| formula | symmetry | case | functional | remark | result | expt. |
|---|---|---|---|---|---|---|
| CoRhMo2 | No. 47 | +2.4% strain applied along the [001] axis | PET-MAD-S 1.6 (machine-learned potential) | - | strain energy Es 7.413 meV/atom; uniaxial normal stress (compression negative) 7.145 GPa | - |
| Ti3Mo5 | P-4m2 | - | HSE06 hybrid DFT | doubtful: it includes the strain energy of another functional's geometry | enthalpy of formation 0.0 eV/atom | - |
| ZnO | No. 216 | - | DFT-LDA | without LO-TO splitting | highest phonon wavenumber at q = 0 (without LO–TO splitting) 409 1/cm | ZnO (P63mc): highest zone-centre phonon = 551.7 cm⁻¹ (single crystal, 10 K, inelastic neutron scattering) |
| AuPbSnI7 | No. 1 | - | DFT (PBEsol) | - | volume 37 Å3/atom | - |